Calculated properties

Crystal & Symmetry & System & Functional & Remark & Result & observed \\
\hline
NaTbO₂ & I4₁/amd, tetragonal & - & HISS & - & calculated electronic band gap 5.90 eV & - \\
Be₂F₃I & Cm, monoclinic & - & PET-MAD-S 1.6+D3(BJ) (machine-learned potential) & - & min. optical phonon freq. at Γ (imag. as negative) 64.13 cm-1 & - \\
NiCu₂Al & P4/mmm, tetragonal & - & RPA@r2SCAN & - & formation enthalpy -0.26 eV atom⁻¹ & - \\
tetragonal SiS2 & I-42d & - & HSE06+D3(BJ) & - & calculated smallest direct gap 4.157 eV & - \\
ordered PbZr₀.₅Ti₀.₅O₃ & Cm, monoclinic & under biaxial strain of -4.5% in the (010) plane & HISS & - & min. optical phonon freq. at Γ (imag. as negative) 15.89 cm-1 & - \\
Nb₃N & P6̄m2, hexagonal & with the lattice vectors of Re₃N & PBEsol & - & DOS within ~0.2 eV of E_F 0.765 states/eV per atom; Fermi-surface average of v_F 3.943 10⁵ m/s & - \\
SrMg₄Sc & F4̄3m, cubic & uniaxial strain ε = +1.6% along [110] & LDA & - & DOS within ~0.2 eV of E_F 0.931 states/eV per atom & - \\
KNaHOCl & Pm, monoclinic & - & r2SCAN & - & ρ 2.103 g/cm³; mean nearest-neighbour distance 1.952 angstrom; cell length a 6.283 angstrom; b 3.823 angstrom; unit-cell parameter c 7.878 angstrom; conventional-cell β 107.1 ° & - \\
orthorhombic barium indate & - & under biaxial strain of +1% in the (001) plane & MACE-MPA-0 (machine-learned potential) & - & cell volume per atom 18.0 Å3/atom & unstrained Ba2In2O5 (Ima2): volume 16.97 Å³/atom (diffraction) \\
ordered ZrTe₀.₂₅Se₀.₇₅ & I4mm, tetragonal & - & r2SCAN+D3(BJ)-ATM & - & formation enthalpy -1.32 eV atom⁻¹ & - \\
WAg₂ & Immm, orthorhombic & - & PET-OMat-S (machine-learned potential) & without LO-TO splitting & highest Γ-point phonon frequency 165 cm-1 & - \\
MoPt₂Co & P4/mmm, tetragonal & - & r2SCAN & - & cell volume per atom 14.3 Å3/atom & - \\